Compound  Symmetry  System  Theory  Remark  Incompressibility [GPa]  measured
AlGaAsSb  P3m1  using the GaAlPSb cell parameters  DFT (PBE)  -  71  -
cubic PbCsCl3  Pm-3m  -  DFT (r2SCAN)  -  25  bulk modulus = 20.5 GPa (cubic perovskite, 323 K, adiabatic, from single-crystal constants, pulse ultrasonic elastic constants)
Ta2SiGe3  Amm2  -  PET-OMat-S (machine-learned potential)  -  147  -
L12 Pt3Y  -  -  vdW-DF-cx  -  198  -
Ge7Si3  R3m  -  DFT (PBE)  -  69  -
TiSF2  P4/mmm  using the HfSF2 cell parameters  PET-OMAD-S (machine-learned potential)  -  45  -
TaNbO4  Pmn21  -  SevenNet-0 (machine-learned potential)  -  195  -
W2O3Te3  Cmm2  -  PET-MAD-S 1.6 (machine-learned potential)  doubtful: it relaxed to a cell whose proportions differ from the given one's by over 8%  17  -
ZrGeSi4O12  C2  -  MACE-MPA-0+D3(BJ) (machine-learned potential)  -  34  -
Mn3Fe3Sn2  P-6m2  -  MACE-MPA-0 (machine-learned potential)  -  73  -
AlPO4  I-4  -  MACE-MPA-0 (machine-learned potential)  -  23  AlPO4 (α-quartz type, P3121): bulk modulus = 29.3 GPa (298 K, adiabatic, Hill average from single-crystal constants, ultrasonic pulse)
LiPt2S3  R-3m  -  PET-OMAD-S (machine-learned potential)  -  43  -
Ge3Si3N8  R-3m  -  PET-OMAD-S (machine-learned potential)  -  268  -
rock salt BaS  Fm-3m  -  DFT (PBE)  -  42  bulk modulus = 55.1 GPa (diamond-anvil powder XRD)
MgMnSeTe  Pmm2  -  PET-OMat-S (machine-learned potential)  not the ground state  41  -
AlInNSb  P3m1  -  DFT (r2SCAN)  -  74  -
zinc blende MgS  -  -  DFT (PBE)  -  55  MgS (Fm-3m): bulk modulus = 78.9 GPa (powder, high-pressure equation of state)
SiO2  P6222  -  DFT (PBE)  -  135  bulk modulus = 54 GPa (high quartz, high-temperature phase)
cubic ZrSrO3  -  -  DFT (PBE)  -  153  ZrSrO3 (Pnma): bulk modulus = 157 GPa (powder, quoted from McKnight et al. and Knight and Bull)
Ti6ZrN7  C2/m  -  PET-OMAD-S (machine-learned potential)  -  259  -
PbZnO2  P4mm  -  rev-vdW-DF2  -  42  -
AlGa3In2Sb6  P3m1  -  DFT (PBEsol)  -  48  -
CdCu2SiSe4  I-4  -  PET-MAD-S 1.6 (machine-learned potential)  -  63  -
Sn4S5Se3  P3m1  -  MACE-MPA-0+D3(BJ) (machine-learned potential)  -  36  -
HgBe3O4  I-42m  -  r2SCAN+rVV10  -  183  -
Ti3WSi2Ge2  Pmm2  -  PET-OMAD-S (machine-learned potential)  -  148  -
V4HgCdO8  F-43m  -  SevenNet-l3i5 (machine-learned potential)  not the ground state  154  -
ZnScInO4  R3m  -  DFT (PBEsol)  -  156  -
AlGaIn2As4  P-42m  -  MACE-MPA-0 (machine-learned potential)  -  59  -
Ga2In2SSe3  P3m1  -  MACE-MPA-0+D3(BJ) (machine-learned potential)  -  29  -
SnC  Fm-3m  -  DFT (PBEsol)  -  147  -
Sc  Fm-3m  -  DFT (PBEsol)  -  54  Sc (α, close-packed hexagonal, P63/mmc): bulk modulus = 56.6 GPa (300 K)